Simulation summary

| Compound | Symmetry | Case | Theory | Remark | Result | measured |
|---|---|---|---|---|---|---|
| TaNbC | P3m1, No. 156 | (101̄0) biaxial strain, ε = +1.5% | rSCAN | doubtful: the k-mesh, or the interpolation on it, may be too coarse | density of electronic states g(E) within roughly 0.2 eV on either side of the Fermi level 0.231 states/eV per atom | - |
| Ce₃Tl | Pm3̄m, No. 221 | - | PBEsol | - | volume 26 Å³ per atom | - |
| Zn₂SSe | Pmn2₁, No. 31 | (010) biaxial strain, ε = -0.8% | r²SCAN | - | longest Zn–neighbour distance in the first coordination sphere 2.450 Å; out-of-plane strain ε⊥ for the (010) orientation 0.653 % | - |
| Mg₂SSe | P3m1, No. 156 | - | PET-OMat-S (machine-learned potential) | - | G_VRH 16.33 GPa; Young's modulus (Voigt–Reuss–Hill average) 44.10 GPa; stiffness matrix element C11 74.14 GPa; stiffness matrix element C12 43.00 GPa; stiffness matrix element C13 34.16 GPa; stiffness matrix element C33 73.08 GPa | - |
| RbMgBi | P4/nmm, No. 129 | - | PET-OMAD-S (machine-learned potential) | - | bulk modulus B 18 GPa | - |
| ilmenite-type MnSnO3 | R-3 | +1.5% uniaxial strain along [1-100] | PBEsol | - | length of lattice vector a 5.410 Å; c-axis length 14.37 Å; density 6.130 g/cm^3; average distance from each atom to its closest neighbor 2.061 Å; shortest Sn–X distance (X in the first shell) 2.049 Å; longest Sn–neighbour distance in the first coordination sphere 2.141 Å | unstrained MnSnO3 (R-3): a = 5.359, c = 14.505 Å (diffraction) |
| Li2CdSiS4 | I-4 | -1% uniaxial strain along [001] | PBE+D3(BJ) | - | volume 20 Å³ per atom | - |
| KYHf2S6 | Amm2 | - | WC | - | volume 24 Å³ per atom | - |
| TaCuAl₂ | I4/mmm, No. 139 | strained +1.12% in shear between [100] and [001] | PBE | - | average distance from each atom to its closest neighbor 2.696 Å; shortest Cu–X distance (X in the first shell) 2.697 Å; longest Cu–neighbour distance in the first coordination sphere 2.891 Å | - |
| W₃AlMo₂N₆ | Cm, No. 8 | - | PBE | - | density of electronic states g(E) within roughly 0.4 eV on either side of the Fermi level 0.322 states/eV per atom | - |
| Mn₆IrNi | P6̄m2, No. 187 | - | PW91 | - | density of electronic states g(E) within roughly 0.2 eV on either side of the Fermi level 0.813 states/eV per atom | - |
| RuCuAl | F4̄3m, No. 216 | (111) biaxial strain, ε = +1.5% | vdW-DF2 | - | lowest optical phonon frequency at Γ (imaginary shown as negative) 176.6 cm^-1 | - |
| γ-TaNO | - | [010] axis strained uniaxially by +0.75% | PBEsol | - | strain energy Es 0.680 meV atom⁻¹; uniaxial stress (+ tensile, − compressive) 2.297 GPa | - |
| CsYMoWO₈ | P3m1, No. 156 | - | RPBE | - | formation energy -2.5 eV/atom | - |
| 21R-silicon carbide | - | [11̄00] axis strained uniaxially by +4.5% | GFN1-xTB (tight binding) | - | average electron effective mass 0.58 m_0 | unstrained SiC (α, P63mc): electron mass 0.6 m_e (averaged effective mass) |
| LaLuSc₂O₆ | P4/mmm, No. 123 | - | PBEsol | - | direction-averaged hole mass mh (harmonic mean) 0.671 m_0 | - |
| Lu₂ScInN₄ | I4̄m2, No. 119 | - | PET-MAD-S 1.6+D3(BJ) (machine-learned potential) | - | formation energy -1.7 eV/atom | - |
| La2LuAlO6 | C2/m | -3.6% uniaxial strain along [010] | r²SCAN | - | longest O–neighbour distance in the first coordination sphere 2.401 Å; mean lateral strain ε_lat 1.047 % | - |
| Ti₂GaC MAX phase | - | strained +1.8% in shear between [0001] and [112̄0] | PBEsol | - | density of electronic states g(E) within roughly 0.2 eV on either side of the Fermi level 0.332 states/eV per atom; strain energy Es 1.529 meV atom⁻¹; shearing stress 2.046 GPa | - |
| HfZrAlN3 | P3m1 | on the lattice of HfZrCrN3 | r²SCAN | - | average distance from each atom to its closest neighbor 2.156 Å; average distance from the Al site to its 6 nearest neighbors 2.123 Å | - |
| Ti₂Te₃S | - | free-standing 2D crystal, under an in-plane biaxial strain of -1.5% | WC | - | density of electronic states g(E) within roughly 0.2 eV on either side of the Fermi level 0.663 states/eV per atom; strain energy Es 4.363 meV atom⁻¹; average in-plane stress (tensile positive) -1.098 N/m | - |
| magnesium titanate (MgTiO₃) | Imma, No. 74 | - | PBEsol | doubtful | average electron effective mass 0.86 m_0 | - |
| CrRuO₃ | R3c, No. 161 | - | vdW-DF-cx | not the ground state | maximum local spin moment 2.100 μ_B | - |
| Cs₂Pb₂Br₃Cl₃ | R3̄m, No. 166 | (0001) biaxial strain, ε = +2% | PBEsol+D3(BJ) | - | strain energy Es 1.896 meV atom⁻¹; mean in-plane normal stress in the tension-positive convention 0.444 GPa | - |